compound; space group; case; expt.; theory; remark; result
Ru3Ge4As3; Im-3m; -; -; DFT (r2SCAN); -; "ρ 8.34 g/cm^3; decomposition energy ΔEd (compound minus competing phases) 94 meV atom⁻¹; cohesive energy 4.53 eV/atom; DOS at the Fermi level 0.02 per eV per atom"
GdMgRuB6; Pmma; -; -; DFT (r2SCAN); the magnetic order is undecided; "highest magnetic moment on any atom 6.95 μ_B; saturation magnetisation μ_0M_s 0.90 T; absolute value of the spin polarization at EF 5 %; magnetic energy difference ΔE = E_other − EFM (lowest-energy other order) 2 meV per magnetic atom"
monoclinic InCdAgS3; #8; -; -; phonons at Γ and the response to a field (r2SCAN+rVV10); -; "εs (AMSET input) 9.6; effective polar optical phonon energy ħω_po 33 meV"
trigonal trisilicon tetranitride (Si3N4); #143; temperature: 300; Si3N4 (P63/m): thermal conductivity = 69 W/(m K) (in the basal plane, 300 K); DFT (r2SCAN); -; "phonon thermal conductivity κph in the direction where it is highest, from the Boltzmann equation with r2SCAN at 300 K 134.30 W/m·K; mean κ_lat at 300 K with no phonon–isotope scattering (r2SCAN phonon BTE) 123.69 W/m·K; 4ph scattering rate Γ_4ph normalised by the total rate for heat-carrying modes at 300 K (BTE with r2SCAN force constants) 1.2 %; phonon mean free path at 50% cumulative lattice thermal conductivity at 300 K (BTE, r2SCAN) 728.9 nm; κph,a (300 K, r2SCAN BTE) 114.88 W/m·K; κ_lat,b (300 K, BTE, r2SCAN) 114.88 W/m·K"
trigonal SnCd2Ge2Te3Se2; #156; -; -; DFT (r2SCAN); -; magnetic moment 0.00 μB per atom
Mn5FeAs4; C2/m; -; -; DFT (r2SCAN); -; "ρ 6.46 g/cm^3; decomposition energy ΔEd (compound minus competing phases) 22 meV atom⁻¹; cohesive energy 3.60 eV/atom; DOS at the Fermi level 0.39 per eV per atom"
trigonal Tc5Ti2Ge2; #156; -; -; DFT (PBEsol); -; formation energy per atom -0.41 eV/atom
triclinic TaTiCaNaO6; #2; -; -; DFT (r2SCAN); -; "ρ 5.64 g/cm^3; cohesive energy 6.45 eV/atom"
tetragonal ZnAg2SiTe4; #121; temperature: 300; -; derived from AMSET without the carriers' screening of phonons (r2SCAN's bands fitted to HSE06's, with spin-orbit coupling), and from the phonons' Boltzmann equation (r2SCAN); -; figure of merit zT at 600 K and optimal hole doping, with κl scaled from its 300 K value 0.67
Ti2Pt9Sn; P4/mmm; -; -; DFT (r2SCAN); -; "α²F-weighted log-average phonon energy from r2SCAN 10.9 meV; r2SCAN product λ⟨ω²⟩ of EPC constant and mean square phonon frequency 36 meV²"
monoclinic trivanadium heptaoxide (V3O7); #15; -; -; r2SCAN+U; -; volume 12.2 Å³ per atom
tetragonal Ti8O5N3F8; #123; -; -; DFT (r2SCAN); -; difference in reflectivity between polarization directions at a wavelength of 555 nm 7 points